- ordered HfS1.75Se0.25 in P3m1, -2.25% biaxial strain parallel to (0001): PBE+D3(BJ) mean electron effective mass 0.41 m_e
- ZrVSe4 in Pc, +0.8% biaxial strain parallel to (001): LDA density of states within about 0.4 eV of the Fermi level 0.393 states/eV per atom, spin polarisation near the Fermi level 70.94 %, largest spin moment on one atom 1.474 μB, energy relative to the unstrained cell 0.976 meV/atom, mean in-plane stress, positive in tension 0.958 GPa
- CdHg3Zn2S6 in P3m1: r2SCAN mean electron effective mass 0.09 m_e
- Pd2Si in Fm-3m: PET-OMat-S (machine-learned potential) longitudinal speed of sound in a polycrystal 4.886 km/s, transverse speed of sound in a polycrystal 2.026 km/s, elastic Debye temperature 272.9 K; vs expt.: Pd2Si (P-62m): Debye temperature = 337 K (calorimetric, low-temperature specific heat)
- NbMoS4 in P-6m2, +4.5% biaxial strain in the (0001) plane: GFN1-xTB (tight binding) density of states within about 0.2 eV of the Fermi level 0.803 states/eV per atom, energy relative to the unstrained cell 33.79 meV/atom, mean in-plane stress, positive in tension 6.444 GPa
- Mn2FeCo3Ni6 in Pmm2: r2SCAN density of states within about 0.4 eV of the Fermi level 0.661 states/eV per atom, spin polarisation near the Fermi level -50.64 %, largest spin moment on one atom 3.537 μB
- B20 RuGe, +0.75% biaxial strain parallel to (001): HSE06@PBE (remark: doubtful: the step to a band edge, which was taken from another method's bands, may not hold here) computed smallest direct gap 0.370 eV; vs expt.: unstrained RuGe (B20 cubic, P213): band gap = 0.15 eV (ceramic, electrical resistivity)
- Nb5C2N3 in R-3m, -0.5% biaxial strain parallel to (10-10): PBE lattice constant c 38.61 Å, density 8.045 g/cm³, mean distance to the nearest neighbour 2.199 Å, shortest distance from C to its first shell of neighbours 2.181 Å, longest distance from C to its first shell of neighbours 2.190 Å, strain normal to the (10-10) plane 0.395 %
- ordered Ru2Ge0.5Sn0.5 in P-6m2: MACE-MPA-0 (machine-learned potential) lowest optical phonon at the zone centre (negative if imaginary) -97.64 cm⁻¹
- IrCuAl2 in P4/mmm: PBEsol density 9.724 g/cm³, mean distance to the nearest neighbour 2.580 Å, lattice constant a 4.236 Å, lattice constant c 2.947 Å, mean distance from the Ir site to its 8 nearest neighbours 2.580 Å
- BiSbO4 in Cmmm, +2.4% uniaxial strain along [001], other dimensions held: PBE (remark: without LO-TO splitting) highest zone-center phonon frequency 639 cm-1; vs expt.: unstrained BiSbO4 (C2/c): highest zone-centre phonon = 783 cm⁻¹ (powder, Raman)
- Ge4SSe2Te in Pm, under uniaxial strain of +1% in the [010] direction: rev-vdW-DF2 lattice constant a 4.407 Å, lattice constant b 3.959 Å, lattice constant c 11.09 Å, density 5.221 g/cm³, mean distance to the nearest neighbour 2.558 Å, shortest distance from Se to its first shell of neighbours 2.574 Å